Within GGA-PBE, B substituting for Ge (site 1 of 2) in Ge3Si3N8 (C2) (1 in 6) is found to have a substitution energy of -0.18 eV.
Within GGA-PBE, rhombohedral ordered Ga0.5Al0.5N (R-3m, rhombohedral) is found to have a static dielectric constant of 34.7.
The (11-20) surface of AgCoNiAl3 (P3m1) (4.2 Å film) was studied in r²SCAN, where its work function equals 4.63 eV.
Within SCAN, W substituting for Ta (next to 4 Nb and 4 Ta) in Ta3Nb (Fm-3m) (1 in 24) (remark: doubtful: it includes the strain energy of another functional's geometry) is found to have a substitution energy of -0.16 eV.
An atomically thin sheet of rhombohedral BiSbSeTe2 (R3m, rhombohedral) (1 layer) was studied in PBE+D3(BJ) (remark: doubtful), where its ionization potential equals 5.06 eV.
Within SevenNet-0 (machine-learned potential), tetragonal KNi2Se2 (I4/mmm, tetragonal) is found to have a formation energy of -0.54 eV/atom.
The (10-10) surface of NiAl (R-3m) (5.5 Å film) was studied in GGA-PBE, where its work function equals 4.45 eV. In the lab, NiAl (CsCl structure (B2), Pm-3m) shows a work function of 4.81 eV ((110) face, photoemission low-energy cutoff).
Within GGA-PBEsol, the (001) surface of orthorhombic Hf2TiC3 (Immm, orthorhombic) (4.8 Å film) is found to have a density of states within about 0.2 eV of the Fermi level of 0.449 states/eV per atom.
Antimony substituting for sulfur (next to 1 S and 1 Se) in monoclinic SeS (P2, monoclinic) (8.33% Sb) was studied in DFT-LDA (remark: doubtful), where its net spin moment of the cell equals 0.000 μB and its largest spin moment on one atom equals 0.000 μB.
Within GGA-PBE, the (10-11) surface of trigonal Te (P3121, trigonal) (16.0 Å film) (remark: doubtful: it includes the strain energy of another functional's geometry) is found to have a surface energy of 0.28 J/m2.
Within r²SCAN, the (100) surface of RuNiSi4 (C2/m) (6.3 Å film) (remark: doubtful: it includes the strain energy of another functional's geometry) is found to have a surface energy of 1.33 J/m2.
orthorhombic K4SnI6 (Pbam, orthorhombic) was studied in GGA-PBEsol, where its density equals 3.893 g/cm³, its mean distance to the nearest neighbour equals 3.327 Å, its lattice constant a equals 9.844 Å, its lattice constant b equals 20.04 Å, its lattice constant c equals 4.482 Å and its mean distance from Sn to its 6 nearest neighbours equals 3.170 Å.
Within HSE, silicon substituting for phosphorus (next to 3 Al and 1 Ga) in trigonal Ga2AlP2As (P3m1, trigonal) (1 in 8) is found to have a calculated widest gap near the Fermi level of 1.631 eV and a calculated gap between filled and empty levels of 0.000 eV.
Within r²SCAN, a neutral arsenic vacancy in ThCr2Si2-type BaPd2As2 (25-atom cell, from the pure elements) is found to have a formation energy of 0.85 eV.
Within non-SCC DFTB+LJ (tight binding), an atomically thin sheet of hexagonal BN (P-6m2, hexagonal) (4 layers) is found to have a calculated smallest direct gap of 3.948 eV. Measurements on BN (hexagonal (h-BN), P63/mmc) find a smallest direct gap of 6.45 eV (film, doped, 300 K, photocurrent excitation spectroscopy).
Within PBE+D3, the (001) surface of tetragonal Li2AgSn2 (I41/amd, tetragonal) (5.0 Å film) is found to have a work function of 3.52 eV.